formula  space group  system  theory  remark  result  experiment
In6NSb5  Pmmm  -  PBEsol  doubtful  Im(ñ) at 589 nm 5.389  -
diamond cubic silicon  -  -  SCC-DFTB (tight binding)  -  cell volume per atom 20.3 Å^3/atom  volume 20.02 Å³/atom (298 K, diffraction)
Sn2Ge2SSe3  I4/mmm  at 2 GPa  GAM  -  cell volume per atom 25.8 Å^3/atom  -
Ba3Mg3In2Ga  P-62m  (11-20) in-plane biaxial strain of +3%  HSE06  -  average DOS within approximately ±0.2 eV of the Fermi level 0.762 states/eV per atom; average in-plane normal stress (+ tensile, − compressive) 1.199 GPa  -
GaAl6P4As3  R3m  -  GW (G0W0 from PBE)  -  calculated direct band gap 2.572 eV  -
Mn2AgAl3  P4/mmm  -3% [001] uniaxial strain  SCAN+rVV10  -  average DOS within approximately ±0.2 eV of the Fermi level 0.460 states/eV per atom; DOS spin polarization near EF -15.37 %; maximum local spin moment 2.595 Bohr magnetons  -
LuOF  R-3m  -  HSE06  -  calculated direct band gap 6.957 eV  -
MgZnPt6  Fm-3m  -1.6% biaxial strain in the (111) plane  rVV10  -  cell volume per atom 15.5 Å^3/atom  -
ordered Ta0.5Nb0.5Pd2  Cmmm  (001) in-plane biaxial strain of -1%  r2SCAN  -  maximum distance from Nb to its first-shell neighbors 2.806 Å; ε⊥ (normal to the (001) plane) 0.688 %  -
Ca2Ti2SnO8  C2/m  +3% axial strain along [001] at fixed cross-section  HSE06  -  calculated direct band gap 4.779 eV; mh* (harmonic average over directions) 2.488 m_0; uniaxial normal stress (compression negative) 7.695 GPa  -
GeSi8C  R3m  -  r2SCAN  -  theoretical density 2.787 g/cm3; average nearest-neighbor distance ⟨dNN⟩ 2.225 Å; a 3.728 Å; lattice parameter c 45.93 Å; average Ge-site bond length (4 nearest neighbors) 2.343 Å  -
Si7C5Ge2  R3m  -  r2SCAN+rVV10  -  average DOS within approximately ±0.4 eV of the Fermi level 0.170 states/eV per atom  -
copper indium sulfide  Aem2  -  MACE-MPA-0 (machine-learned potential)  -  speed of sound (shear waves, polycrystal) 2.134 km/s; Debye temperature from elastic constants 254.9 K  CuInS2 (I-42d): Debye temperature 264 K (bulk)
silver antimony telluride  Amm2  -  PBEsol  -  a 4.225 Å; cell parameter along the b axis 5.925 Å; lattice parameter c 8.497 Å; theoretical density 7.570 g/cm3; average nearest-neighbor distance ⟨dNN⟩ 2.866 Å; minimum nearest-neighbour distance for Ag 2.816 Å  AgSbTe2 (Fm-3m): density 7.12 g/cm³ (X-ray density)
Na2SiN2  C2/m  -  LDA  doubtful: it includes the strain energy of another functional's geometry  ΔHf -0.25 eV/atom  -
cesium sodium indium chloride  Fm-3m  -  PBEsol  doubtful  mh* (harmonic average over directions) 1.584 m_0  -
Sn2O3H2  R-3  -  r2SCAN+D3(BJ)  -  median of the energy distribution of optical transitions 7.660 eV  -
ordered LaSb0.8As0.2  Immm  -  SevenNet-0 (machine-learned potential)  -  lowest optical phonon frequency at Γ (imaginary shown as negative) 36.81 1/cm  -
Ca2GdIr  Cmcm  -  PBEsol  -  net magnetization 1.80 μB per atom  -
Ba4Pt  Pm-3m  -  r2SCAN+rVV10  -  average DOS within approximately ±0.2 eV of the Fermi level 0.736 states/eV per atom  -
CuSnBi  R-3m  at 3 GPa  r2SCAN  doubtful  average DOS within approximately ±0.2 eV of the Fermi level 0.357 states/eV per atom  -
orthorhombic tridymite (silicon dioxide)  C2221  -2% [100] uniaxial strain  WC  -  cell volume per atom 13.6 Å^3/atom  unstrained SiO2 (C2221): volume 15.08 Å³/atom (diffraction)
MnGeO2  Cmc21  -  r2SCAN+rVV10  -  ΔHf -1.54 eV/atom  -
C8H19AlCl2N2  P21  -  HSE06+D3  doubtful  mh* (harmonic average over directions) 6.506 m_0  -
TaSn3Se8  P-3m1  -  r2SCAN+rVV10  -  average DOS within approximately ±0.4 eV of the Fermi level 0.211 states/eV per atom  -
BaPbF6  R-3  -  PET-MAD-S 1.6+D3(BJ) (machine-learned potential)  without LO-TO splitting  maximum zone-center phonon frequency (no LO-TO splitting) 517 1/cm  -
In3GaTeSe2S  P2/m  shear strain of +0.75% between the [100] and [010] directions  r2SCAN+D3(BJ)  -  energy relative to the unstrained structure 0.125 meV atom⁻¹; tangential stress 0.186 GPa  -
Ga7P2As3Sb2  Cm  -  WC  doubtful: the gap is so narrow that the bands may be crossed or inverted  calculated direct band gap 0.078 eV  -
ScIn4  P21/m  -  r2SCAN  doubtful: it includes the strain energy of another functional's geometry  ΔHf -0.27 eV/atom  -
wurtzite-kesterite Ag2ZnSiS4  -  under an applied pressure of 6 GPa  GLLB-SC  -  calculated direct band gap 3.642 eV  Ag2ZnSiS4 (Pc) at ambient pressure: optical gap 3.28 eV (at an unstated temperature, by diffuse reflectance spectroscopy)
IrPt2Cu3  Pmmm  -  SevenNet-l3i5 (machine-learned potential)  -  lowest optical phonon frequency at Γ (imaginary shown as negative) 64.32 1/cm  -
half-Heusler MgCuSb  -  (001) in-plane biaxial strain of -1.5%  LDA  -  lowest optical phonon frequency at Γ (imaginary shown as negative) 176.0 1/cm  -